Calculations on Mo substituting for Ti in Si4TaTi (space group F222, orthorhombic) (sublattice concentration 1/6) with r²SCAN yield a substitutional energy of 0.79 eV. Calculations on N2OSi2 (space group Cmc21, orthorhombic) with PBEsol (remark: doubtful: it includes the strain energy of another functional's geometry) yield a formation energy per atom of -1.77 eV atom⁻¹. Experiment gives it a formation enthalpy of -887.5 kJ/mol (sinoite, 298.15 K). Calculations on TiSiC2 (space group P63mc) with r2SCAN0 yield a calculated largest energy gap near the Fermi level of 2.904 eV and a calculated energy gap between occupied and unoccupied states of 2.904 eV. Calculations on the (100) surface plane of tetragonal O3W (space group P4/ncc, tetragonal) (d_slab = 10.7 Å) with PBE yield a calculated direct gap E_g,dir of 1.435 eV. As measured, bulk O3W (P21/c) has a smallest direct gap of 3.5 eV (direct optical gap, photoelectrochemical). With MACE-MPA-0 (machine-learned potential), we obtain for α-SnO (space group P4/nmm) (remark: doubtful: it includes the strain energy of another functional's geometry) a formation energy per atom of -1.41 eV atom⁻¹. Measurements on SnO (P4/nmm) find a formation enthalpy of -285.8 kJ/mol (298 K). With PBEsol, we obtain for CdO2Pd (space group Pmna, orthorhombic) (remark: doubtful) a direction-averaged hole mass m_h (harmonic mean) of 1.131 m₀. Calculations on GeS4Sn (space group P2/m, monoclinic) with r2SCAN+D3(BJ) (remark: doubtful) yield a direction-averaged hole mass m_h (harmonic mean) of 0.794 m₀. Calculations on a neutral vacancy on the Na sublattice in Na2O3Si (space group Cmc21, orthorhombic) (36-atom supercell, referenced to the pure elements) with LDA (remark: doubtful: it includes the strain energy of another functional's geometry) yield a formation enthalpy of 4.61 eV. With PBEsol, we obtain for Fe substituting for Cu in Al4Co2CuIr (space group R-3m, rhombohedral) (sublattice concentration 1/4) a lattice parameter a of 4.098 Å, a lattice constant c of 20.08 Å, an average of the 8 shortest interatomic distances from the doping site of 2.458 Å and a volume change per atom of -0.825 %. Calculations on Al4MgO8Zn (space group F-43m, cubic) with r2SCAN+D3(BJ)-ATM yield a bulk elastic modulus of 210 GPa. With r²SCAN, we obtain for AlGa4InN6 (space group Cmm2, orthorhombic) (remark: doubtful) a direction-averaged hole mass m_h (harmonic mean) of 0.970 m₀. Calculations on the (11-20) surface of HgMg3S3Se (space group P3m1) (10.3 Å film) with HSE03 yield a calculated energy gap of 2.55 eV. With r²SCAN, we obtain for the (11-20) surface plane of A-type La2O3 (d_slab = 3.9 Å) a surface energy per unit area of 0.96 J/m2. With HSE03, we obtain for marcasite-type OsP2 (space group Pnnm) a calculated energy gap of 1.38 eV. Experimentally, it has a band gap of 1.2 eV (powder, 300 K, optical reflectance). Calculations on the (110) surface of C (space group Fd-3m) (5.0 Å film, hydrogen-capped) with PBE yield a calculated energy gap of 2.31 eV. In experiments on bulk C (diamond, Fd-3m), the band gap is 5.45 eV. With PBE, we obtain for the (001) surface plane of AsIn2P (space group P213, cubic) (d_slab = 7.4 Å) (remark: doubtful: the cells may differ in a second way, such as a distortion that only some of them made, so their differences needn't come from the stated change) a surface energy per unit area of 0.20 J/m2. With PBEsol, we obtain for CsF6KPd (space group F-43m, cubic) a transverse sound velocity v_t of the polycrystalline aggregate of 1.303 km s⁻¹ and a Θ_D (elastic) of 165.4 K. With PBE+D3(BJ), we obtain for Se substituting for I in ISSb (space group Pnma, orthorhombic) (sublattice concentration 1/8) a lattice parameter a of 8.402 Å, a lattice constant b of 4.034 Å, a lattice constant c of 10.01 Å, an average of the 2 shortest interatomic distances from the doping site of 2.775 Å and a volume change per atom of -1.818 %. Calculations on the (010) surface of AlGaAs2 (space group Cm) (11.9 Å film) with HSE06@PBE yield an ionization potential (IP) of 5.58 eV. Calculations on the (11-20) surface of Hg4ZnSeTe4 (space group R3m) (6.7 Å film) with r²SCAN yield an ionization potential (IP) of 5.20 eV. With PBE, we obtain for C2GeSi2Sn (space group Cm, monoclinic) an atomic volume of 15.7 Å^3/atom. With PBE+D3(BJ), we obtain for CdGeO4Zn (space group Pmma, orthorhombic) an atomic volume of 12.1 Å^3/atom. With PBEsol, we obtain for a neutral vacancy on the Pt sublattice in CoFe9Pt2 (space group P2/m, monoclinic) (24-atom supercell, referenced to the pure elements) a formation enthalpy of 2.16 eV. Calculations on a neutral vacancy on the As sublattice in Al5AsP4 (space group I-4, tetragonal) (40-atom supercell, referenced to the pure elements) with PBE yield a formation enthalpy of 4.23 eV.